Calculated properties

r2SCAN+U+rVV10, by a search for non-collinear orders predicts that hexagonal Cu3FeGa2Rh2O9 in P-6m2 has a total magnetization from a noncollinear calculation of 0.00 μB per formula unit. r2SCAN+rVV10 predicts that Ag3AlP2 in Pm has a ΔEf of -0.2 eV/atom. r2SCAN+rVV10 predicts that orthorhombic RuIrSe4 in Pmn21 has a ΔEf of -0.5 eV/atom. PBEsol+DMFT at 600 K with a fixed double counting, paramagnetic predicts that orthorhombic V4Pd3Cu in C222 (double counting: fixed, bands: pbesol, kelvin: 600) has a computed paramagnetic-phase band gap from dynamical mean-field theory of 0.0 eV, a m*/m_band (DMFT) of 2.39, a coefficient of the T-linear electronic heat capacity per formula unit in DMFT of 114.4 mJ/(mol K²), a largest long-lived local moment along one axis in paramagnetic DMFT of 1.51 Bohr magnetons and a maximum instantaneous local moment along a single axis (DMFT) of 2.38 Bohr magnetons. r²SCAN predicts that monoclinic silver antimony sulfide in P21/c has a net magnetization of 0.0 μ_B/atom. r²SCAN gives Ti2Ga2N in Cm a net magnetization of 0.0 μ_B/atom. r2SCAN+U predicts that monoclinic Mg10NbV5O16 in Cm has a compression modulus of 173 GPa. r²SCAN predicts that hexagonal Ho3Mn3Fe8B4 in P6/mmm has a ΔEf of -0.2 eV/atom. HSE06 predicts that TiTcO4 in Pnc2 has a computed Eg (direct) of 2.40 eV. r²SCAN predicts that rhombohedral Zn4MoN4 in R-3m (remark: the magnetic order is undecided) has a largest site-resolved magnetic moment of 0.55 Bohr magnetons, a magnetic polarization J of 0.09 T, an absolute spin polarisation at the Fermi level of 8 % and a magnetic energy difference ΔE = E_other − EFM (lowest-energy other order) of 3 meV per magnetic atom. r2SCAN+U gives orthorhombic Nb2VO5 in Cmc21 a largest site-resolved magnetic moment of 2.14 Bohr magnetons, a magnetic polarization J of 0.00 T and a magnetic energy difference ΔE = E_other − EFM (lowest-energy other order) of -40 meV per magnetic atom. r2SCAN+rVV10 predicts that trigonal Ag3SbO3 in P-3 has a ΔEf of -0.8 eV/atom. r²SCAN gives cubic V6SbP in F4132 a ΔEf of -0.5 eV/atom. As measured, Fe5SiB2 (I4/mcm) has a band gap of 0 eV (metallic, no gap). PBEsol+DMFT at 600 K with a fixed double counting, paramagnetic predicts that tetragonal Fe5SiB2 in I4/mcm has a computed paramagnetic-phase band gap from dynamical mean-field theory of 0.0 eV, a m*/m_band (DMFT) of 2.56, a coefficient of the T-linear electronic heat capacity per formula unit in DMFT of 93.7 mJ/(mol K²), a maximum instantaneous local moment along a single axis (DMFT) of 2.03 Bohr magnetons and a largest long-lived local moment along one axis in paramagnetic DMFT of 1.16 Bohr magnetons. r²SCAN predicts that tetragonal YScMnNiIr in I4/mmm has a ΔEf of -0.5 eV/atom. r²SCAN predicts that orthorhombic V3ZnN in Cmcm has a net magnetization of 0.0 μ_B/atom. HSE06 gives La2AgTiO6 in P21/c a computed Eg (direct) of 1.80 eV, a density of 6.44 g/cc and a decomposition energy (negative if stable) of 120 meV/atom. r²SCAN predicts that monoclinic Y2MgO4 in P21/c has a computed Eg (direct) of 5.07 eV. r²SCAN gives cubic Co2Pd6B in Fm-3m a density of 10.19 g/cc, a decomposition energy (negative if stable) of 79 meV/atom, an E_coh per atom of 4.55 eV/atom and a density of states at the Fermi energy of 0.17 per eV per atom. r²SCAN gives orthorhombic CsK2NaGe2Si2 in Pnma an atomic volume of 33 A^3/atom. r²SCAN predicts that tetragonal SrZnSb3 in P4/nmm has a ΔEf of -0.4 eV/atom. r²SCAN gives orthorhombic W2SiO6 in Fddd an atomic volume of 10 A^3/atom. r²SCAN gives monoclinic MnAl2 in C2/c a compression modulus of 96 GPa. HSE06 gives Li2YMn2Zr2N6H in Cm a computed Eg (direct) of 2.62 eV.